Calculated properties

With GGA-PBE, we obtain for CoNiO4Pd2 [C2/m, monoclinic] a V/N of 10.8 A^3/atom.
With GGA-PBEsol, we obtain for AlBNSb [Pmm2, orthorhombic] (at p = 3 GPa) an electronic density of states near the Fermi level (within about 0.2 eV) of 0.236 states/eV per atom and an avg. Fermi velocity v_F of 7.397 10⁵ m/s.
Calculations on Ga2IN [P3m1, trigonal] with rVV10 yield a density of 5.162 g cm⁻³, an average distance from each atom to its closest neighbor of 2.535 angstrom, a lattice constant a of 3.320 angstrom, a unit-cell parameter c of 37.79 angstrom and a mean bond length between the N site and its 3 nearest neighbours of 1.919 angstrom.
With rVV10, we obtain for AsFMo [R3m, rhombohedral] (under uniaxial strain of +2.25% in the [1-100] direction) a V/N of 16.9 A^3/atom.
Calculations on Cl6CsPtRb [F-43m, cubic] (at p = 4 GPa) with GGA-PBEsol yield a lattice constant a of 9.479 angstrom, a density of 4.883 g cm⁻³, an average distance from each atom to its closest neighbor of 2.541 angstrom, a d_min(Cs–first shell) of 3.352 angstrom, a maximum first-shell bond length around cesium of 3.352 angstrom and a (V − V_0)/V_0 of -16.09 %.
With PET-MAD-S 1.6 (machine-learned potential), we obtain for ordered Ga0.5Al0.5Sb0.25As0.75 [Fmm2, orthorhombic] a V/N of 24.3 A^3/atom.
Calculations on FH4P [P6_3mc, hexagonal] with GGA-PBE yield a calculated band-gap energy of 5.42 eV.
With GGA-PBEsol, we obtain for a sheet of BiSbTe3 (-1.5% biaxial strain in its plane) an average distance from each atom to its closest neighbor of 3.020 angstrom, a geometric thickness (center to center of the outermost atoms) of 7.539 angstrom, a d_min(Bi–first shell) of 3.019 angstrom and a maximum first-shell bond length around bismuth of 3.210 angstrom.
Calculations on W3Mo5N8 [P-6m2] (+0.75% uniaxial strain along [0001]) with r2SCAN meta-GGA yield a V/N of 10.1 A^3/atom.
Calculations on barium aluminum niobate [P4/mmm, tetragonal] with r2SCAN meta-GGA yield a V/N of 12.9 A^3/atom.
With GGA-PBE, we obtain for ordered Ga0.5Al0.5N [P3m1, trigonal] (-1.6% isotropic strain within the (0001) plane) a lattice constant a of 3.121 angstrom, a unit-cell parameter c of 5.181 angstrom, a density of 4.739 g cm⁻³, an average distance from each atom to its closest neighbor of 1.909 angstrom, a d_min(Al–first shell) of 1.899 angstrom and a maximum first-shell bond length around aluminum of 1.902 angstrom.
With r2SCAN+D3(BJ)-ATM, we obtain for rutile stannic oxide a frequency of the lowest Γ-point optical mode (negative values denote imaginary frequencies) of 114.1 cm⁻¹.
Calculations on ordered ZrSi0.5Ge0.5O4 [Cm, monoclinic] with r2SCAN meta-GGA yield a density of 4.509 g cm⁻³, an average distance from each atom to its closest neighbor of 1.808 angstrom, a lattice constant a of 12.16 angstrom, a b of 3.759 angstrom, a unit-cell parameter c of 6.942 angstrom and an angle β between the conventional lattice vectors a and c of 107.4 degrees.
Calculations on Sn2SSe3 [P-3m1] (-2% uniaxial strain along [1-100]) with PBE+D3(BJ) yield a calculated band-gap energy of 0.39 eV.
With GGA-PBE, we obtain for ordered Mg0.5Hg0.5S [R3m, rhombohedral] a frequency of the lowest Γ-point optical mode (negative values denote imaginary frequencies) of 46.14 cm⁻¹.
With CHGNet 0.3.0 (machine-learned potential), we obtain for GeSi3O8 [C2/m] (+1% biaxial strain in the (100) plane) an energy difference ΔE with respect to the unstrained lattice of 2.223 meV per atom and an average of the two in-plane principal stresses (tension taken as positive) of 4.199 GPa.
Calculations on InGa3P4 [P3m1] (on the lattice of InGa3As4) with HSE03 yield a calculated min. direct gap of 1.008 eV.
With PBE+D3(BJ), we obtain for gold monobromide [P4_2/ncm, tetragonal] (-1.6% isotropic strain within the (001) plane) an energy difference ΔE with respect to the unstrained lattice of 1.455 meV per atom and an average of the two in-plane principal stresses (tension taken as positive) of -0.537 GPa.
Calculations on Ba2SrTi3O9 [Pmm2] (+4.5% shear strain between [100] and [001]) with GGA-PBE (remark: doubtful: the cells may differ in a second way, such as a distortion that only some of them made, so their differences needn't come from the stated change) yield an average distance from each atom to its closest neighbor of 2.053 angstrom, a d_min(Sr–first shell) of 2.659 angstrom and a maximum first-shell bond length around strontium of 3.524 angstrom.
With GGA-PBE, we obtain for ordered HfGe0.5Si0.5O4 [I-4, tetragonal] (+2% isotropic strain within the (100) plane) (remark: doubtful) an energy difference ΔE with respect to the unstrained lattice of 8.756 meV per atom.
Calculations on BaEuO6V2 [P4/mmm, tetragonal] with PET-OMat-S (machine-learned potential) yield an elastic stiffness constant C44 of 86.95 GPa, a ν_H of 0.387, an isotropic aggregate V_P of 5.652 km s⁻¹, a transverse acoustic velocity v_T in polycrystalline form of 2.428 km s⁻¹ and an elastic-constant Debye temperature T_D of 352.6 K.
Calculations on ordered K0.5Li0.5TaO3 [Pmm2, orthorhombic] with GGA-PBE (remark: doubtful) yield a directionally averaged hole effective mass (harmonic mean) of 1.691 m₀.
Calculations on NaInOS [Pmm2] with HSE06 hybrid DFT yield a calculated band-gap energy of 1.23 eV.
With GGA-PBE, we obtain for ordered LiTa0.5Nb0.5O3 [Amm2, orthorhombic] (under biaxial strain of +4.5% in the (100) plane, other dimensions fixed) an energy difference ΔE with respect to the unstrained lattice of 19.33 meV per atom and an average of the two in-plane principal stresses (tension taken as positive) of 4.566 GPa.
Calculations on β′-AgMg with GGA-PBEsol yield a lattice constant a of 3.284 angstrom, a density of 6.196 g cm⁻³ and an average distance from each atom to its closest neighbor of 2.844 angstrom. In experiments on it, a = 3.287 Å (CsCl type (B2)) and the density is 6.042 g/cm³ (single crystal, 298 K).
With GGA-PBEsol, we obtain for ordered Sc0.5Ga0.5YN2 [P-42m, tetragonal] an incompressibility of 132 GPa.
With EAM (force field), we obtain for CoNi2Pt [P2/m] an incompressibility of 201 GPa.
Calculations on Ba2O6SnTi [P4/mmm, tetragonal] (-3% isotropic strain within the (001) plane) with rigid-ion Morse (force field) yield a V/N of 13.0 A^3/atom.
Calculations on lithium indate [I4_1/amd, tetragonal] (-1.2% isotropic strain within the (001) plane) with GLLB-SC yield a calculated band-gap energy of 3.48 eV. Measurements on LiInO2 (I41/amd) find an optical gap of 4.0 eV (from a Tauc plot, at an unstated temperature, by diffuse reflectance, on a powder).
Calculations on Ga2LaO6Y [P-3m1, trigonal] with r2SCAN meta-GGA yield an electron band mass of 0.38 m₀.
Calculations on AlGa2P2Sb [P3m1, trigonal] with PET-MAD-S 1.6 (machine-learned potential) (remark: without LO-TO splitting) yield a highest Γ-point phonon frequency of 427 cm⁻¹.
With r2SCAN+rVV10, we obtain for PtSe10Sn4 [P-3m1, trigonal] (+3% [11-20] uniaxial strain, lateral dimensions fixed) an average distance from each atom to its closest neighbor of 2.670 angstrom, a d_min(Pt–first shell) of 2.534 angstrom and a maximum first-shell bond length around platinum of 2.557 angstrom.